r2SCAN meta-GGA gives HgTl$_{2}$Se$_{2}$ (Pbam, no. 55) a mean atomic volume of 31.4 Å³ per atom.
PET-OMAD-S (machine-learned potential) gives Sn$_{2}$Au$_{8}$SiGeSb$_{4}$ (C2/m, no. 12) (remark: doubtful: it relaxed to a cell whose proportions differ from the given one's by over 8%) a mean atomic volume of 21.3 Å³ per atom.
PBEsol+SOC predicts that PbSn (I$\bar{4}$m2, no. 119) has a mean atomic volume of 29.3 Å³ per atom.
PET-OMat-S (machine-learned potential) gives Cu$_{4}$Ni$_{4}$Rh (I4/mmm, no. 139) a mean atomic volume of 11.6 Å³ per atom.
r2SCAN meta-GGA gives LiTbSe2 (R-3m) a mean atomic volume of 23.3 Å³ per atom.
Stillinger-Weber (force field) gives CdZnS2 (Pmn21) a mean atomic volume of 22.2 Å³ per atom.
r2SCAN meta-GGA predicts that AgCu$_{3}$Th$_{4}$As$_{4}$O$_{4}$ (I$\bar{4}$2m, no. 121) has a mean atomic volume of 17.1 Å³ per atom.
DFT (PBEsol) gives triuranium octoxide (Cmmm, no. 65) a mean atomic volume of 14.9 Å³ per atom. In experiments on U3O8 (C222), the volume is 15.08 Å³/atom (diffraction).
DFT (PBEsol) gives Ni$_{5}$PdFe$_{3}$Mn (Pmm2, no. 25) a mean atomic volume of 11.3 Å³ per atom.
r2SCAN meta-GGA predicts that Cs2SO3 (P-3m1) has a mean atomic volume of 23.6 Å³ per atom.
r2SCAN meta-GGA predicts that Cu$_{2}$Ti (P6/mmm, no. 191) has a mean atomic volume of 13.0 Å³ per atom.
EAM (force field) predicts that Al$_{3}$MgPd$_{4}$ (Im$\bar{3}$m, no. 229) has a mean atomic volume of 16.6 Å³ per atom.
MS1 gives Cu3KRb2As2 (R-3m) a mean atomic volume of 27.2 Å³ per atom.
r2SCAN meta-GGA predicts that niobium nitride (I4$_{1}$md, no. 109) has a mean atomic volume of 10.9 Å³ per atom. In the lab, NbN (Fm-3m) shows a volume of 10.57 Å³/atom (diffraction).
HSE06 hybrid DFT gives RhRb$_{3}$Cl$_{2}$F$_{4}$ (C2/m, no. 12) a mean atomic volume of 26.2 Å³ per atom.
r2SCAN meta-GGA predicts that ordered PtGe$_{0.5}$Si$_{0.5}$ (Pmc2$_{1}$, no. 26) has a mean atomic volume of 15.8 Å³ per atom.
DFT (PBEsol) gives MoCu4 (I4/mmm) a mean atomic volume of 12.1 Å³ per atom.
r2SCAN+rVV10 gives Bi2SbGaTe6 (Pm) a mean atomic volume of 32.6 Å³ per atom.
r2SCAN meta-GGA predicts that MoSc$_{5}$N$_{6}$ (C2/m, no. 12) has a mean atomic volume of 11.0 Å³ per atom.
r2SCAN meta-GGA gives Ga$_{3}$InP$_{3}$As (R3m, no. 160) a mean atomic volume of 22.2 Å³ per atom.
DFT (PBEsol) gives AlNb$_{4}$SiC$_{2}$ (P$\bar{6}$m2, no. 187) a mean atomic volume of 14.0 Å³ per atom.
rev-vdW-DF2 gives ordered BiSe$_{0.75}$S$_{1.25}$ (Cm, no. 8) a mean atomic volume of 25.4 Å³ per atom.
DFT (PBEsol) gives ordered In$_{0.2}$Ga$_{0.8}$As (Cm, no. 8) a mean atomic volume of 23.7 Å³ per atom.
MACE-MPA-0 (machine-learned potential) predicts that Ir$_{5}$Cr (Cmmm, no. 65) has a mean atomic volume of 14.2 Å³ per atom.